{"compound": "ScGaN2", "space_group": "P4/mmm", "method": "DFT-PBEsol", "E_form [eV/atom]": -1.0}
{"compound": "orthorhombic MoW3Se8", "space_group": "Imm2, no. 44", "system": "biaxially strained by -1.5% in the (010) plane", "method": "DFT-PBE", "remark": "doubtful", "me* [m_0]": 0.43}
{"compound": "zincblende zinc(II) sulfide", "space_group": "F-43m, no. 216", "method": "DFT-PBE", "Voigt–Reuss–Hill shear modulus [GPa]": 32.92, "E_Hill [GPa]": 85.44, "stiffness matrix element C11 [GPa]": 97.55, "stiffness matrix element C12 [GPa]": 56.79, "stiffness matrix element C44 [GPa]": 45.40, "observed": "shear modulus = 33 GPa (cubic, polycrystal, 293 K, isotropic average from single-crystal data), Young's modulus = 74 GPa (polycrystal, CVD, treated at high temperature and pressure), C11 = 108 GPa (cubic, single crystal, 298 K), C12 = 62.7 GPa (zinc blende), C44 = 46.1 GPa (at room temperature, on a single crystal)"}
{"compound": "VGeSi", "space_group": "P4mm", "method": "DFT-r2SCAN", "remark": "doubtful: it includes the strain energy of another functional's geometry", "E_form [eV/atom]": -0.2}
{"compound": "HfTi3O8", "space_group": "Immm", "method": "SevenNet-l3i5 (machine-learned potential)", "configurational energy (Cmmm ordering taken as zero) [meV/atom]": 2.108}
{"compound": "cubic AlAgLi2", "space_group": "Fm-3m, no. 225", "method": "DFT-PBE", "atomic volume [Å³/atom]": 15, "observed": "AlAgLi2 (F-43m): volume = 16.00 Å³/atom (diffraction)"}
{"compound": "orthorhombic ZnK2O2", "space_group": "Immm, no. 71", "method": "MACE-MPA-0 (machine-learned potential)", "remark": "without LO-TO splitting", "maximum zone-center phonon frequency (no LO-TO splitting) [cm⁻¹]": 460}
{"compound": "monoclinic AlB5P6", "space_group": "Cm, no. 8", "method": "DFT-r2SCAN", "hole effective mass (harmonic mean over directions) [m_0]": 0.382}